DFT results

When TaSbSe5 [Pm] (2 GPa) is calculated with PET-MAD-S 1.6+D3(BJ) (machine-learned potential) (remark: doubtful: it relaxed to a cell whose proportions differ from the given one's by over 8%), the cell volume per atom is 28 Å³/atom.
We ran rigid-ion Morse (force field) on ordered Ba0.5Sr0.5ZrO3 [P4/mmm] ((001)-plane biaxial strain: -1.5%) and found that its cell volume per atom is 14 Å³/atom.
When ordered Cd0.5Hg0.5Te [P3m1] is calculated with Stillinger-Weber (force field), the cell volume per atom is 34 Å³/atom.
When WTa [P2/m] is calculated with DFT (PBE), the cell volume per atom is 17 Å³/atom.
When CuPt-ordered GaP0.5As0.5 is calculated with DFT (PBEsol), the cell volume per atom is 21 Å³/atom.
We ran DFT (PBE) on ScZrPt4 [F-43m] and found that its cell volume per atom is 18 Å³/atom.
Experimentally, Ag (Fm-3m) has a volume of 17.05 Å³/atom (293 K, diffraction). We ran DFT (PBE) on bcc silver and found that its cell volume per atom is 18 Å³/atom.
When HfO2 (P21/c) is measured, the volume is 11.53 Å³/atom (diffraction). We ran optB88-vdW on hafnium oxide (HfO2) [P42/nmc] and found that its cell volume per atom is 11 Å³/atom.
When NbZrF6 [Fm-3m] is calculated with DFT (PBE), the cell volume per atom is 18 Å³/atom.
When Pb2SSe [Pmmn] (at 1.5 GPa) is calculated with rVV10, the cell volume per atom is 28 Å³/atom.
Experimentally, CdS (F-43m) has a volume of 24.81 Å³/atom (diffraction). When zinc-blende cadmium sulfide [F-43m] is calculated with DFT-LDA, the cell volume per atom is 24 Å³/atom.
We ran PET-MAD-S 1.6 (machine-learned potential) on AlBN2 [R3m] (+0.5% biaxial strain in the (0001) plane) and found that its cell volume per atom is 8 Å³/atom.
Measurements on unstrained SiO2 (P6222) find a volume of 13.23 Å³/atom (diffraction). When SiO2 [P6222] (-2% biaxial strain in the (0001) plane) is calculated with PET-OMat-S+D3(BJ) (machine-learned potential), the cell volume per atom is 14 Å³/atom.
We ran Stillinger-Weber (force field) on Zn2SeTe [R3m] and found that its cell volume per atom is 26 Å³/atom.
We ran PET-OMat-S (machine-learned potential) on Nb3Ta2CN4 [Amm2] and found that its cell volume per atom is 11 Å³/atom.
We ran MACE-MPA-0 (machine-learned potential) on Zr2SnSr3O9 [Cmmm] (12 GPa) and found that its cell volume per atom is 13 Å³/atom.